Crystal; Symmetry; Theory; Remark; Result; experiment
LiTlBaMgCrO4(PO4)2; P-3; r²SCAN+rVV10; -; calculated least direct gap 2.46 eV; -
MgWOsZn; F-43m, No. 216; HSE06; -; "calculated least direct gap 1.18 eV; calculated band gap with spin-orbit coupling 0.09 eV"; -
NiRe2O8; P-3m1; r²SCAN+U+rVV10; -; "calculated least direct gap 4.21 eV; calculated band gap with spin-orbit coupling 4.01 eV"; -
CaMgW2O8; P-4n2, No. 118; PBE0; -; "calculated least direct gap 7.21 eV; density 4.27 g/cm³; energy above competing phases 78 meV/atom"; -
Hg2Zn2Se3S; C2, No. 5; HSEsol; -; "calculated least direct gap 1.05 eV; density 6.85 g/cm³; energy above competing phases 30 meV/atom"; -
InAl4N5; Cmc21; HSE06; -; "calculated least direct gap 4.17 eV; calculated band gap with spin-orbit coupling 4.17 eV; density 4.33 g/cm³; energy above competing phases 39 meV/atom"; Al0.8In0.2N (alloy, P63mc): band gap = 4.44 eV (film, in the basal plane, 300 K, spectroscopic ellipsometry), band gap = 4.24 eV (film, along c, 300 K, spectroscopic ellipsometry)
AuAlTe2; I-42d, No. 122; HSE06; -; "calculated least direct gap 1.16 eV; density 6.64 g/cm³; energy above competing phases 27 meV/atom"; -
Ba3MgSi2O8; P-3m1, No. 164; HSE06; -; calculated least direct gap 6.74 eV; -
Co3MnNbTe4; Cm, No. 8; r2SCAN; -; calculated least direct gap 0.23 eV; -
Bi4Si3O12; I-43d; HSE06; -; calculated least direct gap 5.40 eV; optical gap = 4.35 eV (single crystal, transmission cut-off wavelength)
Pb2SbF7; Fmm2, No. 42; HSE06; -; calculated least direct gap 5.87 eV; -
Pr3SiBr5; C2/m, No. 12; HSE06; 4f levels left out; "calculated least direct gap 1.66 eV; calculated band gap with spin-orbit coupling 1.58 eV"; -
Cs2FeO4; Pnma, No. 62; r²SCAN+U; -; calculated least direct gap 2.15 eV; -
Be4Se3S; P3m1; HSE06; -; "calculated least direct gap 4.87 eV; calculated band gap with spin-orbit coupling 3.90 eV; density 3.87 g/cm³; energy above competing phases 21 meV/atom"; -
Cu2Al2Si5Se8S2; C2, No. 5; r²SCAN+rVV10; -; calculated least direct gap 1.37 eV; -
Li2CdTiO4; I-42m, No. 121; HSE06; -; calculated least direct gap 5.34 eV; -
Lu2Hf2O7; C2/m, No. 12; HSE06; -; calculated least direct gap 5.97 eV; -
chalcopyrite InAlAs2; I-42d; r2SCAN; -; calculated least direct gap 1.30 eV; -
RbNbTeO6; Imma, No. 74; HSE06; -; "calculated least direct gap 4.46 eV; calculated band gap with spin-orbit coupling 4.13 eV"; -
AuAlI4; I-4, No. 82; HSE06; -; "calculated least direct gap 3.54 eV; calculated band gap with spin-orbit coupling 3.23 eV; density 4.81 g/cm³; energy above competing phases 12 meV/atom"; -
TbBi2O4Cl; P4/mmm; HSE06; 4f levels left out; "calculated least direct gap 2.83 eV; calculated band gap with spin-orbit coupling 2.24 eV"; -
SrAg2V4O12; P4/nbm, No. 125; HSE06; -; "calculated least direct gap 3.32 eV; calculated band gap with spin-orbit coupling 3.29 eV"; -
K5H(CN2)2; P4/ncc, No. 130; HSE06; -; calculated least direct gap 5.28 eV; -
K2Zn3Se4; Ibam, No. 72; HSE06; -; "calculated least direct gap 3.01 eV; density 4.12 g/cm³; energy above competing phases 0 meV/atom"; K2Zn3Se4 (P2/c): band gap = 3.0 eV (powder, diffuse reflectance)
Li2PbGeS3; R3m, No. 160; r2SCAN; -; calculated least direct gap 1.30 eV; -
Cu2HgTeI2; P3_1, No. 144; HSE06; -; calculated least direct gap 1.83 eV; -
Ge2SeS; R3m, No. 160; HSE06; -; "calculated least direct gap 0.88 eV; calculated band gap with spin-orbit coupling 0.60 eV; density 4.74 g/cm³; energy above competing phases 117 meV/atom"; Ge2SeS (alloy, Pnma): smallest direct gap = 1.38 eV (polarised absorption and photoreflectance), band gap = 1.28 eV (optical absorption)
AcFeO3; Pm-3m; HSE06; -; calculated least direct gap 3.84 eV; -
SrScAlO4; Pnma; HSE06; -; "calculated least direct gap 5.08 eV; density 4.71 g/cm³; energy above competing phases 131 meV/atom"; -
PbPa2O6; P-31m, No. 162; r²SCANh; -; "calculated least direct gap 3.89 eV; density 8.28 g/cm³; energy above competing phases 136 meV/atom"; -
ScVO3; R-3, No. 148; HSE06; -; "calculated least direct gap 2.97 eV; density 4.40 g/cm³; energy above competing phases 48 meV/atom"; -
CsCu2PaS4; C2/m; HSE06; -; "calculated least direct gap 2.25 eV; calculated band gap with spin-orbit coupling 1.88 eV; density 4.93 g/cm³; energy above competing phases -86 meV/atom"; -